Compound & Symmetry & Theory & Remark & Result & lab value \\
\hline
Mg4La2ZnHg3 & Amm2 & r2SCAN & - & mean atomic volume 25 Å³ per atom & - \\
Ba$_3$GeO & Imma & BEEF-vdW & doubtful: the gap is so narrow that the bands may be crossed or inverted & computed E$_{gap}$ 0.1 eV & Ba3GeO (orthorhombic inverse perovskite, Pnma): band gap 0.58 eV (ceramic, 300 K, diffuse reflectance) \\
AuLuPtRh & Pmmm & PET-MAD-S 1.6 (machine-learned potential) & without LO-TO splitting & top zone-centre optical mode 177 cm-1 & - \\
NiAg2Cu3 & P2/m & r2SCAN+rVV10 & - & computed E$_{gap}$ 0.0 eV & - \\